{"compound": "Pb3Zn3S2Se4", "space_group": "P4mm", "method": "r²SCAN", "atomic volume [Å³/atom]": 24.4}
{"compound": "ilmenite-type magnesium metasilicate", "system": "ε_biax = +1.5% in the (0001) plane", "method": "PET-OMat-S (machine-learned potential)", "atomic volume [Å³/atom]": 9.3, "measured": "unstrained MgSiO3 (R-3): volume = 8.75 Å³/atom (diffraction)"}
{"compound": "Ag5CuSn2", "space_group": "Pm", "method": "PET-MAD-S 1.6 (machine-learned potential)", "atomic volume [Å³/atom]": 18.1}
{"compound": "Cu2V2O7", "space_group": "C2/m", "method": "vdW-DF", "remark": "doubtful: it relaxed to a cell whose proportions differ from the given one's by over 8%", "atomic volume [Å³/atom]": 14.1, "measured": "Cu2V2O7 (Fdd2): volume = 12.67 Å³/atom (diffraction)"}
{"compound": "In4ISe2S", "space_group": "Cm", "system": "at 1 gigapascals", "method": "LDA", "atomic volume [Å³/atom]": 26.4}
{"compound": "NbSiC2", "space_group": "P63mc", "method": "MACE-MPA-0 (machine-learned potential)", "atomic volume [Å³/atom]": 12.3}
{"compound": "Ba2BiSbO6", "space_group": "R-3", "method": "PBE", "atomic volume [Å³/atom]": 16.1, "measured": "volume = 15.66 Å³/atom (diffraction)"}
{"compound": "Cu4In3Sn", "space_group": "Pmm2", "system": "under uniaxial strain of +2.4% in the [001] direction", "method": "PBE", "atomic volume [Å³/atom]": 18.5}
{"compound": "C15 Au2Na", "method": "PBE", "atomic volume [Å³/atom]": 20.9, "measured": "volume = 20.16 Å³/atom (diffraction)"}
{"compound": "Li2SrTa2O7", "space_group": "I4/mmm", "system": "+2.4% biaxial strain in the (001) plane", "method": "LDA", "atomic volume [Å³/atom]": 11.5, "measured": "unstrained Li2SrTa2O7 (I4/mmm): volume = 11.83 Å³/atom (diffraction)"}
{"compound": "rocksalt zirconium carbide", "space_group": "Fm-3m", "method": "PET-OMAD-S (machine-learned potential)", "atomic volume [Å³/atom]": 12.7, "measured": "volume = 12.98 Å³/atom (298 K, diffraction)"}
{"compound": "Zr2CB", "space_group": "P4/mmm", "method": "r²SCAN", "atomic volume [Å³/atom]": 13.9}